DFT results

| Formula | Symmetry | System | Functional | Remark | Result | expt. |
|---|---|---|---|---|---|---|
| La2AsTe | P4/mmm | - | MS0 | - | V/N 31.5 Å^3/atom | - |
| cubic Rh$_{2}$CuGe | Fm$\bar{3}$m | - | TM | - | formation energy per atom -0.46 eV per atom | - |
| monoclinic PbZn$_{2}$CdSe$_{2}$Te$_{2}$ | Cm | - | B1WC | - | calculated lowest direct bandgap 2.140 eV | - |
| Sn3C | R-3m | - | PET-OMat-S (machine-learned potential) | - | lowest optical phonon frequency at Γ (imaginary shown as negative) -25.90 cm-1 | - |
| trigonal C$_{3}$Ge$_{2}$Si | P3m1 | - | OFR2 | doubtful: it includes the strain energy of another functional's geometry | formation energy per atom 0.12 eV per atom | - |
| orthorhombic RuCu$_{3}$Al$_{2}$ | Cmmm | - | r2SCAN | - | V/N 12.8 Å^3/atom | - |
| monoclinic TlAuI$_{2}$ | C2/m | +1% [001] uniaxial strain | SCAN+rVV10 | - | strain energy 0.165 meV/atom; uniaxial tensile stress (negative in compression) 0.144 GPa | - |
| tetragonal LaTi$_{2}$Ge$_{4}$ | I4/mmm | - | r2SCAN | - | phonon-limited in-plane resistivity ρ$_{ab}$ at 300 K 49.59 μΩ cm; c-axis electron-phonon resistivity at 300 K 78.67 μΩ cm; EPC constant λ 0.588; electron mean free path at 300 K 4.003 nm | - |
| TaNbW2Mo8 | P-1 | +2.4% biaxial strain in the (100) plane | rev-vdW-DF2 | - | N(E) within ~0.4 eV of E$_{F}$ 0.533 states/eV per atom | - |
| orthorhombic TaTiSi$_{2}$ | Amm2 | - | r2SCAN | - | EPC constant λ 0.489; electron mean free path at 300 K 5.147 nm | - |
| ZnS | P63mc | - | r2SCAN | without LO-TO splitting | highest phonon wavenumber at q = 0 (without LO–TO splitting) 342 cm-1 | ZnS (F-43m): highest zone-centre phonon 277.5 cm⁻¹ (16 K, Raman scattering) |
| tetragonal ordered Cd$_{0.25}$Zn$_{0.75}$S | P$\bar{4}$m2 | same cell size and shape as CdZn$_{3}$Se$_{4}$ | HSE06 | - | calculated band gap 2.34 eV | Cd0.25Zn0.75S (alloy, P63mc): band gap 3.2 eV (film, optical absorption) |
| tetragonal PbO$_{2}$ | I4$_{1}$/amd | (100) in-plane biaxial strain of -1.5% | PBEsol | - | strain energy 4.588 meV/atom; average in-plane stress (tensile positive) -3.155 GPa; N(E) within ~0.2 eV of E$_{F}$ 0.420 states/eV per atom | - |
| orthorhombic CoPS | Pmn2$_{1}$ | +2% [100] uniaxial strain | PBEsol | - | strain energy 3.973 meV/atom; uniaxial tensile stress (negative in compression) 4.895 GPa | - |
| orthorhombic AlBNP | Pmm2 | (010) in-plane biaxial strain of -2% | CHGNet 0.3.0 (machine-learned potential) | doubtful: it relaxed to a cell whose proportions differ from the given one's by over 8% | lowest optical phonon frequency at Γ (imaginary shown as negative) 23.88 cm-1 | - |
| monoclinic SrCaYAgSe$_{4}$ | P2/m | - | r2SCAN | - | calculated band gap 1.29 eV | - |
| tetragonal LiAgAl$_{2}$Se$_{4}$ | I$\bar{4}$2m | applied [110]–[001] shear of +3.6% | WC | - | calculated lowest direct bandgap 1.482 eV | - |
| rhombohedral In$_{5}$N$_{2}$P$_{2}$As | R3m | (0001) in-plane biaxial strain of +1.6% | PBEsol | - | V/N 22.1 Å^3/atom | - |
| monoclinic CaGe$_{4}$O$_{9}$ | C2 | (010) in-plane biaxial strain of +1% | MACE-MPA-0 (machine-learned potential) | - | V/N 12.7 Å^3/atom | - |
| monoclinic Ti$_{2}$Ta$_{2}$C$_{3}$ | C2/m | - | r2SCAN-L | - | N(E) within ~0.2 eV of E$_{F}$ 0.333 states/eV per atom | - |
| beta-MoSi$_{2}$ | P6$_{2}$22 | applied [1$\bar{1}$00]–[0001] shear of +1.8% | PBEsol0 | - | calculated band gap 1.20 eV | - |
| tetragonal Ba$_{2}$ZnTe$_{2}$F$_{2}$ | P$\bar{4}$m2 | - | PBEsol | - | V/N 25.8 Å^3/atom | - |
| orthorhombic Mg$_{2}$GeZnO$_{4}$ | Pmm2 | - | r2SCAN+rVV10 | - | formation energy per atom -1.99 eV per atom | - |
| monoclinic Ti$_{4}$CO | P2/m | - | HSE06 | - | V/N 12.4 Å^3/atom | - |